| Formula | Symmetry | System | measured | Theory | Remark | Result |
|---|---|---|---|---|---|---|
| orthorhombic Cu2ZnSnSe2S2 | Cmm2, #35 | - | - | LAK | doubtful: it includes the strain energy of another functional's geometry | energy of mixing from Cu2ZnSnS4 and Cu2ZnSnSe4 in the P-42m structure 8.326 meV/atom |
| monoclinic YScAl2Ge2 | Pm, #6 | - | - | N12 | - | density of states within about 0.4 eV of the Fermi level 0.323 states/eV per atom; energy of mixing from ScAlGe and YAlGe in the Cmcm structure 17.05 meV/atom |
| monoclinic NaSbTi2O6 | C2/m, #12 | - | - | PBEsol | - | formation energy -2.41 eV per atom |
| orthorhombic Ga2TaAsO8 | Cmmm, #65 | -2.4% (010) biaxial strain | - | DSH+SOC | - | theoretical smallest direct gap 4.634 eV |
| In2GaBSb2As2 | Pmm2 | on the lattice of In2GaBSb2P2 | - | HSE06 | - | density of states within about 0.2 eV of the Fermi level 0.036 states/eV per atom |
| orthorhombic ordered Mg0.25Zn0.75S | Amm2, #38 | - | Mg0.25Zn0.75S (alloy, P63mc): band gap 3.95 eV (film, 300 K, optical transmission) | B3PW91 | - | theoretical band gap 3.92 eV |
| cubic LiK2AlCl6 | Fm-3m, #225 | - | - | PBEsol | - | Poisson's ratio (Hill average) 0.261; longitudinal speed of sound in a polycrystal 4.520 km/s; transverse speed of sound in a polycrystal 2.569 km/s; elastic Debye temperature 300.3 K |
| rhombohedral NaN3 | R-3m, #166 | - | - | DD-PBE0 | - | theoretical band gap 7.71 eV |
| cubic La4InAgS8 | F-43m, #216 | - | - | PBEsol | - | volume 27.7 Å³ per atom |
| B19 MoPt | - | uniaxial strain ∥ [001]: -0.5% | MoPt (Pmma): a = 4.475, b = 2.729, c = 4.914 Å (on the paper's own axes); unstrained MoPt (phase not stated): density 15.7 g/cm³ (approximate) | r²SCAN | - | lattice constant a 4.481 Å; lattice constant b 2.732 Å; lattice constant c 4.930 Å; density 16.02 g/cm³; mean distance to the nearest neighbour 2.732 Å; shortest distance from Mo to its first shell of neighbours 2.732 Å |
| tetragonal NbCoGa2 | P4/mmm, #123 | - | - | HSE06 | - | elastic constant C13 110.4 GPa; elastic constant C33 226.0 GPa; elastic constant C44 102.8 GPa; largest spin moment on one atom 1.339 μB; Poisson's ratio (Hill average) 0.271; longitudinal speed of sound in a polycrystal 5.505 km/s |
| rhombohedral Sc2Se3 | R-3m, #166 | - | - | rev-vdW-DF2 | - | lowest optical phonon at the zone centre (negative if imaginary) 64.52 cm⁻¹ |